Calculated properties

PBE predicts that Ta4NbC5 (R-3m) (-1% uniaxial strain along [0001]) has a density of states within about 0.2 eV of the Fermi energy of 0.355 states/eV per atom, a ΔE vs. the undeformed cell of 1.550 meV atom⁻¹ and an axial stress under uniaxial loading (tensile positive) of -4.427 GPa.

PBE predicts that Ru3PtPdNi (Pmm2) has a density of states within about 0.2 eV of the Fermi energy of 1.512 states/eV per atom.

MS2 gives monoclinic PbSi2 (C2/m) (on the lattice of SnSi2) (remark: doubtful) a density of states within about 0.2 eV of the Fermi energy of 0.030 states/eV per atom.

LDA predicts that hexagonal Sc2Ta2Al3 (P6/mmm) (+1% biaxial strain in the (0001) plane) has a density of states within about 0.2 eV of the Fermi energy of 0.598 states/eV per atom.

rSCAN gives orthorhombic CrTi2HfN4 (Pmmm) a density of states within about 0.2 eV of the Fermi energy of 0.390 states/eV per atom, an electron spin polarization in an energy window around E_F of -1.92 % and a maximum site-projected spin moment of 2.548 Bohr magnetons.

PBEsol gives Pb2CGe (P3m1) a density of states within about 0.2 eV of the Fermi energy of 0.308 states/eV per atom.

LAK gives tetragonal Hf2TiMoN4 (P4mm) (at 9 GPa) a density of states within about 0.2 eV of the Fermi energy of 0.448 states/eV per atom.

r2SCAN gives orthorhombic TaMo (Cmmm) a density of states within about 0.2 eV of the Fermi energy of 0.691 states/eV per atom and a Fermi-surface average of v_F of 6.817 10⁵ m/s.

r2SCAN gives cubic Ti3Ag (Pm-3m) (-2% biaxial strain in the (001) plane) a density of states within about 0.2 eV of the Fermi energy of 1.645 states/eV per atom, a Fermi-surface average of v_F of 1.563 10⁵ m/s and a maximum site-projected spin moment of 0.003 Bohr magnetons.

r2SCAN gives hexagonal WC (P-6m2) a density of states within about 0.2 eV of the Fermi energy of 0.135 states/eV per atom.

rVV10 predicts that rhombohedral Ge2C3 (R-3m) (at 4.5 GPa) has a density of states within about 0.2 eV of the Fermi energy of 0.167 states/eV per atom.

LDA predicts that orthorhombic PdCo3 (Cmmm) (remark: doubtful: the average over energy may be far from the value at the Fermi level itself, and can even change the other way) has a density of states within about 0.2 eV of the Fermi energy of 1.251 states/eV per atom.

PBE predicts that orthorhombic SrPbRu2O6 (Amm2) (+2.4% biaxial strain in the (001) plane, other dimensions held) has a density of states within about 0.2 eV of the Fermi energy of 0.576 states/eV per atom.

r2SCAN predicts that rhombohedral K2BiPb3 (R-3m) (remark: doubtful) has a density of states within about 0.2 eV of the Fermi energy of 0.463 states/eV per atom.

r2SCAN predicts that DyPtBi (F-43m) has a density of states within about 0.2 eV of the Fermi energy of 2.544 states/eV per atom, a Fermi-surface average of v_F of 0.504 10⁵ m/s, an electron spin polarization in an energy window around E_F of -94.06 % and a maximum site-projected spin moment of 4.845 Bohr magnetons.

LDA predicts that tetragonal LaAuGa3 (I-4m2) has a density of states within about 0.2 eV of the Fermi energy of 0.265 states/eV per atom.

PBEsol predicts that tetragonal Mg2TiMnO6 (P4/mmm) (remark: not the ground state; doubtful) has a density of states within about 0.2 eV of the Fermi energy of 0.065 states/eV per atom and an electron spin polarization in an energy window around E_F of 61.23 %.

TPSS predicts that rhombohedral Mo2Ti2CN3 (R3m) (on the lattice of Zr2Ti2CN3) has a density of states within about 0.2 eV of the Fermi energy of 0.506 states/eV per atom.

revTPSS predicts that cubic MgCu4Sn (F-43m) (remark: doubtful) has a density of states within about 0.2 eV of the Fermi energy of 0.152 states/eV per atom.

rSCAN gives monoclinic TaReSe4 (P2/m) a density of states within about 0.2 eV of the Fermi energy of 0.320 states/eV per atom.

PBE predicts that a 2D sheet of SnZrTaSe6 has a density of states within about 0.2 eV of the Fermi energy of 0.253 states/eV per atom.

Experimentally, Ni (Fm-3m) at ambient pressure has an ordered moment of 0.6 μB (for Ni, reduced to saturation at 0 K). r2SCAN gives tetragonal Ni (I4/mmm) (at 4 GPa) a density of states within about 0.2 eV of the Fermi energy of 1.023 states/eV per atom, a Fermi-surface average of v_F of 4.166 10⁵ m/s, an electron spin polarization in an energy window around E_F of -71.88 % and a maximum site-projected spin moment of 0.641 Bohr magnetons.

optB88-vdW gives AlBP2 (P3m1) a density of states within about 0.2 eV of the Fermi energy of 0.296 states/eV per atom.

PBEsol predicts that trigonal Ge2SbGaTe5 (P3m1) (+1.5% biaxial strain in the (0001) plane) (remark: doubtful) has a density of states within about 0.2 eV of the Fermi energy of 0.248 states/eV per atom.

GFN1-xTB (tight binding) gives rhombohedral ordered Ge0.125Si0.875 (R3) a density of states within about 0.2 eV of the Fermi energy of 0.114 states/eV per atom.

r2SCAN predicts that hexagonal TiMoN2 (P-6m2) (+1.5% uniaxial strain along [0001]) has a density of states within about 0.2 eV of the Fermi energy of 0.443 states/eV per atom.

PBE gives orthorhombic CaYAl8 (Cmmm) (+2.4% uniaxial strain along [010], other dimensions held) a density of states within about 0.2 eV of the Fermi energy of 0.516 states/eV per atom, a ΔE vs. the undeformed cell of 3.874 meV atom⁻¹ and an axial stress under uniaxial loading (tensile positive) of 2.558 GPa.

r2SCAN predicts that cubic Zn3Sb2 (Pn-3m) (at 1.5 GPa) (remark: doubtful) has a density of states within about 0.2 eV of the Fermi energy of 0.230 states/eV per atom.

LDA gives Ge3C (P3m1) a density of states within about 0.2 eV of the Fermi energy of 0.218 states/eV per atom and a Fermi-surface average of v_F of 4.665 10⁵ m/s.

PBEsol predicts that tetragonal MnFePd3Ni3 (P-4m2) (-1% biaxial strain in the (001) plane) has a density of states within about 0.2 eV of the Fermi energy of 0.684 states/eV per atom, an electron spin polarization in an energy window around E_F of -39.09 %, a maximum site-projected spin moment of 3.647 Bohr magnetons, a ΔE vs. the undeformed cell of 2.094 meV atom⁻¹ and an avg. in-plane stress (+ = tension) of -2.598 GPa.

PBE gives anti-CdI2-type Ti2O a density of states within about 0.2 eV of the Fermi energy of 0.367 states/eV per atom and a Fermi-surface average of v_F of 3.755 10⁵ m/s.

PBE gives orthorhombic Ta2TiSi6 (C222) a density of states within about 0.2 eV of the Fermi energy of 0.243 states/eV per atom.